Formula	Symmetry	System	measured	Theory	Remark	Result
stannite HgCu2SiTe4	I-42m	neutral Cu_{Hg}, supercell size: 32 atoms, reference: pure elements	-	MS2	doubtful: it includes the strain energy of another functional's geometry	formation energy E_f 0.80 eV
AlScIn2N4	Cm	-	-	GGA-PBE	-	computed minimum direct energy gap 1.140 eV
Al4CuPt3	R3	neutral V_{Cu}, 32-site supercell	-	r2SCAN meta-GGA	doubtful	D(E) averaged from about 0.4 eV below to about 0.4 eV above EF 0.176 states/eV per atom
ZrHfCN	R3m	neutral C_{i}, 28-site supercell	-	GGA-PBEsol	-	maximum displacement of a host atom from its unrelaxed position 0.338 angstrom
WSTe	P3m1	-	-	r2SCAN meta-GGA	-	D(E) averaged from about 0.4 eV below to about 0.4 eV above EF 0.057 states/eV per atom
Au4Ti	C2/m	Ag_{Au}, 1 out of 24	-	GGA-PBEsol	-	unit-cell edge length a 9.116 angstrom; unit-cell edge length b 3.957 angstrom; lattice constant c 6.455 angstrom; ⟨dNN⟩ (dopant site, 12-fold coordination) 2.860 angstrom; change in average atomic volume -0.060 %
L11 CuNi(10-10) surface	-	slab thickness = 6.4 Å	-	DFT-LDA	-	workfunction 5.11 eV
AlSb	F-43m	-	volume 28.86 Å³/atom (diffraction)	SCAN	-	atomic volume 29.4 A^3/atom